Computed values

Formula	Space group	System	Functional	Remark	Result	lab value
monoclinic GeCSi₆	Cm, #8	-	SCAN	-	density of states within about 0.4 eV of the Fermi energy 0.046 states/eV per atom	-
cubic Ge₅C₃	P4̄3m, #215	-	GFN1-xTB (tight binding)	-	Poisson's ratio (Hill) 0.260; empirical-model Hv 10.41 GPa; speed of sound (longitudinal, polycrystalline) 6.267 km/s; S-wave velocity of the polycrystalline material 3.570 km/s; Θ_D (elastic) 475.8 K	-
Tl3Br2I	P-6m2	neutral O interstitial, 24-atom cell, from the pure elements	SCAN	doubtful: it includes the strain energy of another functional's geometry	E_f 0.36 eV	-
rhombohedral yttrium(III) selenide	R3̄m, #166	sheet, layer count 2	LDA	-	cleaving energy 0.18 J/m²	-
FeCoNi	Imm2	(010) surface, 7.0 Å film	PBEsol	-	magnetic moment per atom 1.70 Bohr magnetons per atom	-
rhombohedral Zr₂Rh₂BiSb (112̄0) surface	R3m, #160	4.5 Å thin film	PBE	-	ionization potential 4.05 eV	-
monoclinic ordered Ta₀.₅Nb₀.₅VO₅	Pm, #6	-	PBE	-	CBM effective mass 1.32 m_e	-
tetragonal ordered AlAs₀.₅P₀.₅	P4̄m2, #115	-	PBE0	-	theoretical band-gap energy 2.75 eV	-
ordered TiSe₁.₅S₀.₅	-	sheet	HSE06	doubtful: it includes the strain energy of another functional's geometry	ΔE_mix vs. isostructural 2D TiS₂ and 2D TiSe₂ -0.091 meV per atom	-
wurtzite zinc oxide	-	-	HSEsol	-	theoretical band-gap energy 2.40 eV	band gap 3.37 eV (powder, 10 K, photoluminescence)
Cr2In	I4/mmm	(100) surface, 9.0 Å film	LDA	-	density of states within about 0.2 eV of the Fermi energy 0.748 states/eV per atom	-
trigonal Re₂MoO₉	P3̄m1, #164	-	PBEsol	-	density of states within about 0.4 eV of the Fermi energy 0.183 states/eV per atom	-
monoclinic MgCd₄ZnSe₅S	Pm, #6	-	BLYP	doubtful: it includes the strain energy of another functional's geometry	ΔE_f -0.81 eV/atom	-
ZrWN2	P-6m2	(11-20) surface, 7.3 Å film	PBE	-	work function 2.92 eV	-
trigonal ordered Ge₀.₅SiSn₀.₅C	P3m1, #156	neutral V_Sn center, 24 atoms per supercell	PBEsol	-	density of states within about 0.4 eV of the Fermi energy 0.231 states/eV per atom	-
hexagonal close-packed nickel (0001) surface	-	15.9 Å thin film	PBE	-	magnetic moment per atom 0.64 Bohr magnetons per atom	-
In2CO	P3m1	-	PBE	without LO-TO splitting	ω_max(Γ) 508 1/cm	-
rhombohedral LiPtF₆	R3̄, #148	-	PBE	-	density of states within about 0.4 eV of the Fermi energy 0.601 states/eV per atom	-
hexagonal SrMg₂	P6₃/mmc, #194	neutral Oᵢ center, supercell of 36 atoms, under magnesium-rich conditions	r²SCAN	-	E_f -4.87 eV	-
trigonal TaMoN₂ (101̄0) surface	P3̄m1, #164	9.9 Å thin film	PBE	-	density of states within about 0.2 eV of the Fermi energy 0.401 states/eV per atom	-
trigonal Pt₂Al₃ (101̄0) surface	P3̄m1, #164	3.7 Å thin film	PET-OMat-S (machine-learned potential)	-	surface formation energy 1.80 J/m²	-
zincblende aluminum nitride	-	-	PBE	doubtful: it includes the strain energy of another functional's geometry	ΔE_f -1.39 eV/atom	AlN (hexagonal, P63mc): formation enthalpy -318 kJ/mol (298 K)
orthorhombic Lu₂YN₃ (010) surface	Immm, #71	4.8 Å thin film	PBE	-	ionization potential 2.88 eV	-
orthorhombic Ti₂HfCN₂	Imm2, #44	-	PET-OMat-S (machine-learned potential)	-	G_Hill 162.5 GPa; modulus of elasticity (Hill average) 400.9 GPa	-